Calculated properties

Q: What does LDA give for Ta$_2$HfSi$_6$ (001) (C222, orthorhombic) (slab thickness = 19.9 Å)?
A: The electronic DOS in a window of about ±0.2 eV centered on the Fermi energy is 0.419 states/eV per atom.

Task: estimate the HSEsol result for rock salt tin telluride (001) (slab thickness = 19.2 Å) (remark: doubtful: the step to a band edge, which was taken from another method's bands, may not hold here).
Answer: E$_{vac}$ − E$_{VBM}$ 4.51 eV

Task: estimate the PBE result for the (001) facet of zinc metastannate (ZnSnO$_3$) (C2/m, monoclinic) (slab thickness = 7.6 Å).
Answer: E$_{vac}$ − E$_{VBM}$ 7.67 eV

Task: estimate the r2SCAN result for rhombohedral sodium niobate (R3c, rhombohedral) (remark: doubtful: it includes the strain energy of another functional's geometry).
Answer: formation energy -2.66 eV atom⁻¹
As measured, NaNbO3 (rhombic, Pbcm) has a formation enthalpy of -1325 kJ/mol (298 K).

Q: What does PBE+D3(BJ) give for VScTe$_{10}$ (Amm2, orthorhombic)?
A: The electronic DOS in a window of about ±0.4 eV centered on the Fermi energy is 0.357 states/eV per atom, the DOS spin polarization near E$_F$ is 25.55 % and the maximum site-projected spin moment is 1.080 μ_B.

Q: What does LDA give for a neutral interstitial F atom ($\mathrm{F_{i}}$) in AlGa$_4$PSb$_4$ (Cm, monoclinic) (30-atom simulation cell, with respect to the elemental phases) (remark: doubtful: it includes the strain energy of another functional's geometry)?
A: The formation enthalpy is -3.54 eV.

Task: estimate the PBEsol result for hR3-calcium disilicide.
Answer: cell volume per atom 21.9 Å³ per atom
Measurements on CaSi2 (P-3m1) find a volume of 22.25 Å³/atom (diffraction).

Task: estimate the r2SCAN result for a neutral Si interstitial in RuCoNi2Si8 (P4/mmm) (24-atom cell, from the pure elements) (remark: doubtful: it includes the strain energy of another functional's geometry).
Answer: formation enthalpy 2.29 eV

Q: What does PBE+D3(BJ) give for a free-standing 2D crystal of ZrHfS$_4$ (C2/m, monoclinic) (1L)?
A: The avg. NN distance r$_{NN}$ is 2.548 Å, the thickness t measured between outermost atomic centres is 2.919 Å, the lattice parameter a is 3.631 Å and the lattice constant b is 6.286 Å.

Q: What does PBEsol give for Cr$_2$WP$_3$ (P-6m2, hexagonal)?
A: The lattice parameter a is 3.114 Å and the unit-cell parameter c is 9.090 Å.

Q: What does PBEsol give for NiRuSi$_2$ (P4/mmm, tetragonal)?
A: The cell volume per atom is 11.7 Å³ per atom.

Task: estimate the LDA result for Ag$_3$Pd (I4/mmm, tetragonal).
Answer: electronic DOS in a window of about ±0.2 eV centered on the Fermi energy 0.296 states/eV per atom and average Fermi velocity 9.856 10⁵ m/s

Task: estimate the r2SCAN result for L12 Ir$_3$Sc (111) (Pm-3m, cubic) (slab thickness = 6.7 Å).
Answer: electron work function 4.60 eV

Task: estimate the SevenNet-0 (machine-learned potential) result for Ru$_7$Co$_2$Rh$_3$ (P-62m, hexagonal).
Answer: transverse elastic wave velocity in the polycrystal 2.005 km s⁻¹ and θ$_D$ from the mean sound velocity 282.9 K

Task: estimate the HSE06@PBE result for SnZn$_2$SiN$_4$ (Pc, monoclinic).
Answer: calculated band gap 2.72 eV

Task: estimate the PBE result for the (11-20) surface of AlB2-type VB2 (P6/mmm) (9.0 Å film).
Answer: electron work function 5.19 eV
Measurements on VB2 (P6/mmm) find a work function of 3.95 eV (Richardson work function, thermionic emission).